{"compound": "ZrSnS4", "space_group": "Pmn21", "method": "HSE06", "calculated smallest valence-to-conduction band gap at the same k-point [eV]": 1.422, "harmonic mean of the directional hole effective masses [m_e]": 0.719}
{"compound": "K2HOCl", "space_group": "P21/m", "system": "(010) surface plane, t_film = 8.3 Å", "method": "WC", "calculated smallest valence-to-conduction band gap at the same k-point [eV]": 3.969}
{"compound": "KNaPH", "space_group": "P3m1", "system": "(11-20) surface, 12.4 Å film", "method": "HISS", "calculated smallest valence-to-conduction band gap at the same k-point [eV]": 1.805}
{"compound": "potassium manganate(VII)", "space_group": "Pnma", "system": "(001) surface plane, t_film = 3.7 Å", "method": "HSE06", "calculated smallest valence-to-conduction band gap at the same k-point [eV]": 3.783}
{"compound": "ordered Cd0.5Zn0.5O", "space_group": "Cmc21", "system": "(110) surface plane, t_film = 9.1 Å", "method": "HSE12", "remark": "doubtful: the cells may differ in a second way, such as a distortion that only some of them made, so their differences needn't come from the stated change", "calculated smallest valence-to-conduction band gap at the same k-point [eV]": 2.251}
{"compound": "LaNiBi", "space_group": "F-43m", "system": "(110) surface plane, t_film = 9.4 Å", "method": "rMS-RPBEl", "calculated smallest valence-to-conduction band gap at the same k-point [eV]": 0.473}
{"compound": "ordered W0.5Mo0.5SSe", "space_group": "C2/m", "method": "HSEsol", "calculated smallest valence-to-conduction band gap at the same k-point [eV]": 1.998, "measured": "W0.5Mo0.5SSe (alloy, P63/mmc): optical gap 1.74 eV (nanostructure, UV-Vis absorbance)"}
{"compound": "SrCl4", "space_group": "P-1", "system": "(100) surface, 15.3 Å film", "method": "TASK", "calculated smallest valence-to-conduction band gap at the same k-point [eV]": 3.052}
{"compound": "LiCaCoH6", "space_group": "F-43m", "system": "(110) surface plane, t_film = 4.7 Å", "method": "HSE06", "calculated smallest valence-to-conduction band gap at the same k-point [eV]": 4.858}
{"compound": "YBO2Se", "space_group": "Cmc21", "system": "(100) surface plane, t_film = 8.4 Å", "method": "PBEsol", "calculated smallest valence-to-conduction band gap at the same k-point [eV]": 2.596}
{"compound": "Cs2SnHg2Te4", "space_group": "C2/m", "system": "(010) surface, 7.0 Å film", "method": "PBEsol", "calculated smallest valence-to-conduction band gap at the same k-point [eV]": 1.168}
{"compound": "PtTe", "space_group": "P42/mmc", "system": "(101) surface plane, t_film = 13.6 Å", "method": "r2SCAN+SOC", "remark": "doubtful: the gap is so narrow that the bands may be crossed or inverted", "calculated smallest valence-to-conduction band gap at the same k-point [eV]": 0.605}